Calculated properties

At the PBEsol level, In₂GaSb₃ in Imm2, no. 44 shows a lattice parameter along the a axis of 4.507 angstrom, a b-axis lattice constant of 13.53 angstrom, a c-axis length of 6.392 angstrom, a mass per unit volume of 5.662 g/cc and a mean nearest-neighbour distance of 2.707 angstrom. At the PBE+U level, Rb₆CoGe₂O₈ in P1̄, no. 2 shows a lattice parameter along the a axis of 6.710 angstrom, a b-axis lattice constant of 7.165 angstrom and a c-axis length of 8.062 angstrom. Measurements on Ge2N2O (Cmc21) find a = 9.312, b = 5.755, c = 5.105 Å (time-of-flight neutron diffraction, on the paper's own axes). According to r2SCAN, Ge₂N₂O in Cmc2₁, no. 36 has a lattice parameter along the a axis of 9.339 angstrom, a b-axis lattice constant of 5.782 angstrom, a c-axis length of 5.130 angstrom, a mass per unit volume of 4.538 g/cc, a mean nearest-neighbour distance of 1.787 angstrom and a min. N–1NN distance of 1.824 angstrom. At the PBE level, HfIr₂NiSi₄ in Pm, no. 6 shows a lattice parameter along the a axis of 5.007 angstrom, a b-axis lattice constant of 3.760 angstrom, a c-axis length of 6.371 angstrom, a mass per unit volume of 10.32 g/cc, a mean nearest-neighbour distance of 2.389 angstrom and a β (conventional cell) of 99.92 degrees. In experiments on GaSb (F-43m), a = 6.09 Å (cubic, single crystal) and the density is 5.6137 g/cm³ (single crystal, 298 K). According to PBEsol, zinc-blende GaSb in F-43m has a lattice parameter along the a axis of 6.110 angstrom, a mass per unit volume of 5.577 g/cc and a mean nearest-neighbour distance of 2.646 angstrom. According to PBE, In₄AsN₃ in P4̄3m, no. 215 (+1.5% uniaxial strain along [111]) has a lattice parameter along the a axis of 5.338 angstrom, a mass per unit volume of 6.291 g/cc, a mean nearest-neighbour distance of 2.280 angstrom, a min. N–1NN distance of 2.241 angstrom, a longest N bond length in the first coordination shell of 2.257 angstrom and an average strain perpendicular to the loading direction of -0.396 %. At the PBEsol level, MgZrBi₂ in R3̄m, no. 166 (+1% uniaxial strain along [0001]) shows a lattice parameter along the a axis of 4.115 angstrom, a c-axis length of 21.99 angstrom, a mass per unit volume of 8.243 g/cc, a mean nearest-neighbour distance of 2.995 angstrom, a min. Mg–1NN distance of 3.010 angstrom and a longest Mg bond length in the first coordination shell of 3.010 angstrom. At the PBE+D3(BJ) level, Bi₄S₃Te₃ in R3m, no. 160 shows a lattice parameter along the a axis of 4.187 angstrom, a c-axis length of 57.68 angstrom, a mass per unit volume of 7.479 g/cc, a mean nearest-neighbour distance of 2.953 angstrom, a min. S–1NN distance of 2.774 angstrom and a longest S bond length in the first coordination shell of 3.005 angstrom. According to PBE+U, NaNiZrO4 in Imma has a lattice parameter along the a axis of 6.070 angstrom, a b-axis lattice constant of 6.427 angstrom and a c-axis length of 9.259 angstrom. At the PBEsol level, InAgBr₂ in R3m, no. 160 shows a lattice parameter along the a axis of 4.357 angstrom, a c-axis length of 25.74 angstrom, a mass per unit volume of 4.502 g/cc, a mean nearest-neighbour distance of 2.754 angstrom, a min. Ag–1NN distance of 2.641 angstrom and a longest Ag bond length in the first coordination shell of 2.692 angstrom. When Sr3Ru2O7 (I4/mmm) is measured, a = 3.89, c = 20.552 Å (Sr3Ti2O7 type). At the PBEsol level, Sr3Ru2O7 in I4/mmm shows a lattice parameter along the a axis of 3.902 angstrom, a c-axis length of 20.30 angstrom, a mass per unit volume of 6.200 g/cc, a mean nearest-neighbour distance of 2.107 angstrom, a min. Ru–1NN distance of 1.951 angstrom and a longest Ru bond length in the first coordination shell of 1.995 angstrom. Experiment gives FeB (Pnma) a = 5.501, b = 2.948, c = 4.06 Å (powder X-ray diffraction, on the paper's own axes). Experiment gives unstrained FeB (Pnma) a density of 6.75 g/cm³. According to PBE, B27 FeB (-2.4% biaxial strain in the (100) plane) has a lattice parameter along the a axis of 5.559 angstrom, a b-axis lattice constant of 2.877 angstrom, a c-axis length of 3.899 angstrom, a mass per unit volume of 7.100 g/cc, a mean nearest-neighbour distance of 1.930 angstrom and a min. Fe–1NN distance of 2.096 angstrom. When LiAg3Ir2O6 (C2/m) is measured, a = 5.287, b = 9.151, c = 6.503 Å (295 K, powder XRD, on the paper's own axes). According to PBE, LiAg3Ir2O6 in C2/m (-2% uniaxial strain along [010]) has a lattice parameter along the a axis of 5.390 angstrom, a b-axis lattice constant of 9.067 angstrom, a c-axis length of 6.627 angstrom, a mass per unit volume of 8.651 g/cc, a mean nearest-neighbour distance of 2.057 angstrom and a min. Ag–1NN distance of 2.125 angstrom. At the r2SCAN level, GeSiCSn in Pmm2, no. 25 shows a lattice parameter along the a axis of 3.179 angstrom, a b-axis lattice constant of 4.024 angstrom, a c-axis length of 5.647 angstrom, a mass per unit volume of 5.320 g/cc and a mean nearest-neighbour distance of 2.112 angstrom. At the PBE level, Ti₃Ru₅RhAl₃ in P4mm, no. 99 shows a lattice parameter along the a axis of 3.059 angstrom, a c-axis length of 18.12 angstrom, a mass per unit volume of 8.157 g/cc, a mean nearest-neighbour distance of 2.609 angstrom, a min. Ti–1NN distance of 2.585 angstrom and a longest Ti bond length in the first coordination shell of 3.125 angstrom. According to PBEsol, LaBiIn₂O₆ in P3̄m1, no. 164 (-2.4% biaxial strain in the (0001) plane) has a lattice parameter along the a axis of 3.680 angstrom, a c-axis length of 12.80 angstrom, a mass per unit volume of 7.449 g/cc, a mean nearest-neighbour distance of 2.168 angstrom, a min. In–1NN distance of 2.107 angstrom and a longest In bond length in the first coordination shell of 2.125 angstrom. At the PBE level, a 2D slab of SnGeSe₄ shows a lattice parameter along the a axis of 3.747 angstrom, a b-axis lattice constant of 6.503 angstrom, a mean nearest-neighbour distance of 2.625 angstrom and a thickness between the outermost atoms of 3.140 angstrom. In experiments on TbNi4Si (Cmmm), a = 5.048, b = 8.205, c = 3.942 Å (1.5 K, neutron powder diffraction, on the paper's own axes). At the PBE level, TbNi4Si in Cmmm (-1% biaxial strain in the (001) plane) shows a lattice parameter along the a axis of 5.025 angstrom, a b-axis lattice constant of 8.093 angstrom, a c-axis length of 3.987 angstrom, a mass per unit volume of 8.638 g/cc, a mean nearest-neighbour distance of 2.440 angstrom and a min. Si–1NN distance of 2.374 angstrom. At the PBE level, Y₂GeSiO₇ in Pm, no. 6 (-2% biaxial strain in the (001) plane) shows a lattice parameter along the a axis of 5.105 angstrom, a b-axis lattice constant of 7.994 angstrom, a c-axis length of 7.654 angstrom, a mass per unit volume of 4.424 g/cc, a mean nearest-neighbour distance of 1.782 angstrom and a min. Y–1NN distance of 2.209 angstrom. At the PBEsol level, GeSiO₄ in P6₃mc, no. 186 shows a lattice parameter along the a axis of 5.475 angstrom, a c-axis length of 8.935 angstrom, a mass per unit volume of 2.359 g/cc, a mean nearest-neighbour distance of 1.638 angstrom, a min. Ge–1NN distance of 1.733 angstrom and a longest Ge bond length in the first coordination shell of 1.733 angstrom. At the PBE+D3(BJ) level, InGa3Te4 in P3m1 (+4.5% biaxial strain in the (0001) plane) shows a lattice parameter along the a axis of 4.315 angstrom, a c-axis length of 16.46 angstrom, a mass per unit volume of 5.221 g/cc, a mean nearest-neighbour distance of 2.662 angstrom, a min. In–1NN distance of 2.629 angstrom and a longest In bond length in the first coordination shell of 2.857 angstrom. According to rev-vdW-DF2, AlBP₂ in C2/m, no. 12 (+1% uniaxial strain along [010]) has a lattice parameter along the a axis of 24.05 angstrom, a b-axis lattice constant of 3.413 angstrom, a c-axis length of 6.019 angstrom, a mass per unit volume of 2.719 g/cc, a mean nearest-neighbour distance of 2.039 angstrom and a min. B–1NN distance of 1.767 angstrom. Experimentally, PbTiO3 (P4mm) has a = 3.896 Å (perovskite cell, c/a 1.063) and a density of 7.94 g/cm³ (tetragonal, calculated from crystal structure). At the PBEsol level, tetragonal PbTiO₃ shows a lattice parameter along the a axis of 3.870 angstrom, a c-axis length of 4.195 angstrom, a mass per unit volume of 8.008 g/cc and a mean nearest-neighbour distance of 1.997 angstrom. When Si3N4 (P31c) is measured, a = 7.748, c = 5.618 Å (hexagonal, 298 K, hexagonal form with the longer c axis) and the density is 3.2 g/cm³ (α, ceramic, hot pressed). At the PBE level, α-Si₃N₄ in P31c, no. 159 shows a lattice parameter along the a axis of 7.834 angstrom, a c-axis length of 5.678 angstrom, a mass per unit volume of 3.087 g/cc, a mean nearest-neighbour distance of 1.745 angstrom, a min. N–1NN distance of 1.739 angstrom and a longest N bond length in the first coordination shell of 1.766 angstrom. According to PBE, SrY₂Si₂ in P4mm, no. 99 (+2% uniaxial strain along [001]) has a lattice parameter along the a axis of 5.146 angstrom, a c-axis length of 6.991 angstrom, a mass per unit volume of 2.884 g/cc, a mean nearest-neighbour distance of 2.873 angstrom, a min. Si–1NN distance of 2.785 angstrom and a longest Si bond length in the first coordination shell of 3.046 angstrom. At the PBE level, Li₂TaNbO₆ in Pmm2, no. 25 shows a lattice parameter along the a axis of 3.941 angstrom, a b-axis lattice constant of 7.883 angstrom, a c-axis length of 4.102 angstrom, a mass per unit volume of 4.999 g/cc, a mean nearest-neighbour distance of 1.939 angstrom and a min. Nb–1NN distance of 1.790 angstrom. In the lab, Si (Fd-3m) shows a density of 2.35 g/cm³ (298 K). According to PBE, Si in I4̄3m, no. 217 has a lattice parameter along the a axis of 10.10 angstrom, a mass per unit volume of 2.081 g/cc, a mean nearest-neighbour distance of 2.357 angstrom, a min. Si–1NN distance of 2.351 angstrom and a longest Si bond length in the first coordination shell of 2.415 angstrom. According to r2SCAN, Sn₄Pb₂Se₃Te₃ in P2/m, no. 10 (at 4 GPa) has a lattice parameter along the a axis of 7.476 angstrom, a b-axis lattice constant of 4.321 angstrom, a c-axis length of 10.61 angstrom, a mass per unit volume of 7.311 g/cc, a mean nearest-neighbour distance of 3.041 angstrom and a mean distance between the lead site and the 6 closest atoms of 3.104 angstrom. At the PBE+U level, GdNi2Ga2Al in P6/mmm shows a lattice parameter along the a axis of 9.051 angstrom and a c-axis length of 4.074 angstrom. At the PBEsol level, HfZrTi₂O₈ in Pm, no. 6 shows a lattice parameter along the a axis of 6.131 angstrom, a b-axis lattice constant of 3.851 angstrom, a c-axis length of 9.336 angstrom, a mass per unit volume of 3.717 g/cc, a mean nearest-neighbour distance of 1.893 angstrom and a β (conventional cell) of 90.03 degrees. According to PBE, Er₃Cr₂GeSi₂ in Cmcm, no. 63 has a lattice parameter along the a axis of 4.150 angstrom, a b-axis lattice constant of 10.85 angstrom and a c-axis length of 13.71 angstrom. According to PBEsol, NbW₃ in Cmmm, no. 65 (+1.5% biaxial strain in the (001) plane) has a lattice parameter along the a axis of 3.222 angstrom, a b-axis lattice constant of 4.556 angstrom, a c-axis length of 8.898 angstrom, a mass per unit volume of 16.39 g/cc, a mean nearest-neighbour distance of 2.728 angstrom and a min. Nb–1NN distance of 2.785 angstrom.